DFT results

tetragonal digallium pentatelluride (I4/m, no. 87), +1.2% biaxial strain in the (001) plane
functional: PET-MAD-S 1.6 (machine-learned potential)
κl,avg (300 K): 2.535 W m-1 K-1
lattice contribution to the thermal conductivity normal to the c axis at 300 K: 2.143 W m-1 K-1
κph ∥ c at 300 K: 3.320 W m-1 K-1
lattice thermal conductivity (κxx + κyy + κzz)/3 at 300 K with one isotope per element: 2.580 W m-1 K-1

tetragonal HfZr₃CN₃ (I4mm, no. 107)
functional: r²SCAN+D3(BJ)
ΔEf: -1.8 eV/atom

hexagonal Hf₂GeN (P6₃/mmc, no. 194), +2.4% biaxial strain in the (0001) plane
functional: HSE06
computed Eg: 0.0 eV

tetragonal intermetallic HfVW (P4/nmm, no. 129)
functional: HSE06
ΔEf: 0.1 eV/atom

CaMg3Se4 (Pm-3m)
functional: PBEsol
mean high-frequency relative permittivity: 6.664
κl,avg (300 K): 6.935 W m-1 K-1
lattice thermal conductivity (κxx + κyy + κzz)/3 at 300 K with one isotope per element: 7.030 W m-1 K-1
mean long-wavelength refractive index: 2.581
extraordinary minus ordinary refractive index: 0.000

rhombohedral copper silicide (Cu₂Si) (R-3m, no. 166)
functional: HSE06
ΔEf: 0.0 eV/atom

orthorhombic cadmium mercury telluride (CdHg₄Te₅) (Imm2, no. 44)
functional: LDA
remark: doubtful: it includes the strain energy of another functional's geometry
ΔEf: -0.1 eV/atom

Pd3NiZn2 (P4/mmm)
functional: PBEsol+SOC
net magnetization: 0.1 μB per atom

monoclinic CuYTeS (Cm, no. 8)
functional: MS-PBEl
remark: doubtful
me*: 0.56 mₑ

Cd2HgS2Se (Cm)
functional: Stillinger-Weber (force field)
maximum phonon frequency at Γ (simulation cell): 364.9 1/cm

Ba3CdO4 (Cmmm)
functional: DSH
computed smallest direct gap: 4.164 eV

monoclinic B₈P₅Sb₃ (Pm, no. 6)
functional: HSE06
computed smallest direct gap: 0.843 eV

monoclinic GePtS₃Se (C2/m, no. 12)
functional: PBEsol
remark: without LO-TO splitting
maximum zone-center phonon frequency (no LO-TO splitting): 348 1/cm

monoclinic intermetallic VAu (P2₁/m, no. 11)
functional: HSE06
remark: without LO-TO splitting
maximum zone-center phonon frequency (no LO-TO splitting): 309 1/cm

α-Ti₃C₂Si
functional: PET-MAD-S 1.6 (machine-learned potential)
ΔEf: -1.0 eV/atom

orthorhombic aluminum bismuth oxide (AlBiO₄) (Cmcm, no. 63)
functional: PBEsol
ΔEf: -1.6 eV/atom

trigonal Sr₂CN₂F₂ (P-3m1, no. 164), -1% uniaxial strain along [1-100]
functional: HISS
lowest ω_opt(Γ) (< 0 if imaginary): 74.26 1/cm

orthorhombic intermetallic Ti₈ZnCd (Cmmm, no. 65)
functional: r2SCAN
N(E) within ~0.4 eV of EF: 1.153 states/eV per atom
maximum phonon frequency at Γ (simulation cell): 273.7 1/cm
alloy formation enthalpy from the I4/mmm parent compounds Ti₄Zn and Ti₄Cd: 16.23 meV per atom

orthorhombic intermetallic TaAu₃ (Pmmn, no. 59)
functional: PBEsol
N(E) within ~0.2 eV of EF: 0.319 states/eV per atom

KGaO2 (P63/mmc)
functional: LDA
cell volume per atom: 12 Å3/atom
measured: KGaO2 (Pbca): volume 15.07 Å³/atom (diffraction)

trigonal Ge₃S₂Se₂Te₂ (P3m1, no. 156), on the lattice of Hf3S2Se2Te2
functional: LDA
N(E) within ~0.2 eV of EF: 0.478 states/eV per atom

LaScGa2 (P4/mmm), +1% uniaxial strain along [001], other dimensions held
functional: HISS
lowest ω_opt(Γ) (< 0 if imaginary): 84.54 1/cm

orthorhombic intermetallic Y₂Au₂Ga (Cmmm, no. 65)
functional: HSE06
ΔEf: -0.8 eV/atom

monoclinic strontium orthogermanate (P2₁/m, no. 11)
functional: PBEsol
computed Eg: 3.7 eV

monoclinic Zr₄Hf₂B₃C (C2, no. 5)
functional: PBEsol
ΔEf: -0.5 eV/atom

monoclinic tellurium disulfide (C2, no. 5), +3.6% biaxial strain in the (100) plane, other dimensions held
functional: r²SCAN+D3(BJ)
mean nearest-neighbour (NN) spacing: 2.207 Å
d_min(S–first shell): 2.076 Å
maximum first-shell S–neighbour separation r_max: 2.076 Å

monoclinic intermetallic Rh₃Cu₆InSn₂ (C2/m, no. 12), +4.5% shear strain between [010] and [100]
functional: HSE06
N(E) within ~0.4 eV of EF: 0.321 states/eV per atom
strain energy: 5.365 meV per atom
σ_shear: 2.623 GPa

trigonal AlGa₃N₃P (P3m1, no. 156)
functional: LDA
cell volume per atom: 13 Å3/atom

α-vanadium pentoxide (Pmmn, no. 59), +0.75% shear strain between [010] and [100]
functional: revM11
computed Eg: 9.2 eV
measured: unstrained V2O5 (orthorhombic alpha-V2O5, Pmmn): optical gap 2.47 eV (powder, UV-Vis absorption)

ZrAgGa (P-6m2)
functional: PBEsol
remark: without LO-TO splitting
maximum zone-center phonon frequency (no LO-TO splitting): 219 1/cm

trigonal Sn₄HfS₆Se₄ (P3m1, no. 156)
functional: DSH
computed Eg: 1.2 eV

hexagonal intermetallic Sc₃PtGa₅ (P-62m, no. 189)
functional: HSE06
ΔEf: -0.9 eV/atom